{"formula": "HfSi2GeO8", "sg": "Cm", "xc": "SevenNet-0 (machine-learned potential)", "lowest Γ-point phonon frequency excluding acoustic modes (imaginary reported as negative) [cm^-1]": -45.33}
{"formula": "GaSBr", "sg": "Pmmn", "case": "-3.6% uniaxial strain along [010], other dimensions held", "xc": "PBE+D3(BJ)", "remark": "without LO-TO splitting", "highest optical phonon frequency at Γ [cm^-1]": 383}
{"formula": "TaMo3CN", "sg": "Cm", "case": "+2.25% biaxial strain in the (001) plane, other dimensions held", "xc": "PET-OMat-S (machine-learned potential)", "strain energy per atom [meV/atom]": 22.00, "mean in-plane normal stress in the tension-positive convention [GPa]": 11.77}
{"formula": "Ge5Si", "sg": "P3m1", "case": "-1% biaxial strain in the (0001) plane", "xc": "PBEsol", "remark": "without LO-TO splitting", "highest optical phonon frequency at Γ [cm^-1]": 398}
{"formula": "GaAs", "case": "-2% uniaxial strain along [001]", "measured": "unstrained GaAs (F-43m): highest zone-centre phonon 269 cm⁻¹ (far-infrared ellipsometry)", "xc": "GFN1-xTB (tight binding)", "remark": "without LO-TO splitting", "highest optical phonon frequency at Γ [cm^-1]": 216}
{"formula": "MgZnCl4", "sg": "C2/m", "case": "+0.8% biaxial strain in the (100) plane", "xc": "MACE-MPA-0+D3(BJ) (machine-learned potential)", "volume [Å³/atom]": 21.7}
{"formula": "CoCu", "sg": "Cm", "xc": "PBE", "mean density of states in a window of roughly ±0.2 eV centred on EF [states/eV per atom]": 0.944, "degree of spin polarisation around EF [%]": -63.57, "maximum spin magnetic moment on a single atom [μB]": 1.609}
{"formula": "BiGaAl2Sb4", "sg": "P-4m2", "xc": "RPBE", "volume [Å³/atom]": 34.4}
{"formula": "BaCd2P2", "sg": "P-3m1", "case": "-0.5% biaxial strain in the (11-20) plane", "xc": "PET-OMAD-S+D3(BJ) (machine-learned potential)", "volume [Å³/atom]": 23.5}
{"formula": "Sc2YAlO6", "sg": "P-6m2", "xc": "r²SCAN", "mass density [g/cm^3]": 4.082, "mean NN distance [Å]": 2.017, "length of lattice vector a [Å]": 3.467, "length of lattice vector c [Å]": 11.79, "mean Y-site bond distance (CN = 5) [Å]": 2.113}
{"formula": "Ga4PAs2Sb", "sg": "P3m1", "xc": "r²SCAN", "remark": "without LO-TO splitting", "highest optical phonon frequency at Γ [cm^-1]": 360}
{"formula": "PtZnO2", "sg": "P4/nmm", "case": "-0.75% biaxial strain in the (001) plane", "xc": "rev-vdW-DF2", "length of lattice vector a [Å]": 3.971, "length of lattice vector c [Å]": 6.220, "mass density [g/cm^3]": 9.902, "mean NN distance [Å]": 2.050, "minimum distance from O to its nearest neighbors [Å]": 2.035, "maximum distance from O to its first-shell neighbors [Å]": 2.093}
{"formula": "In2B3N5", "sg": "C2", "xc": "PBE0", "calculated energy gap [eV]": 4.03}
{"formula": "MgV2O6", "sg": "C2/m", "case": "-0.8% uniaxial strain along [100]", "xc": "PBEsol", "calculated minimum vertical band gap [eV]": 2.736}
{"formula": "Mo2SiGe3", "sg": "Pm", "case": "+2% biaxial strain in the (001) plane", "xc": "r²SCAN", "length of lattice vector a [Å]": 6.403, "b-axis length [Å]": 3.497, "length of lattice vector c [Å]": 8.455, "mass density [g/cm^3]": 7.682, "mean NN distance [Å]": 2.592, "minimum distance from Si to its nearest neighbors [Å]": 2.526}
{"formula": "FeAl2F9", "sg": "P-3m1", "case": "-1% biaxial strain in the (0001) plane", "xc": "PBE", "volume [Å³/atom]": 13.0}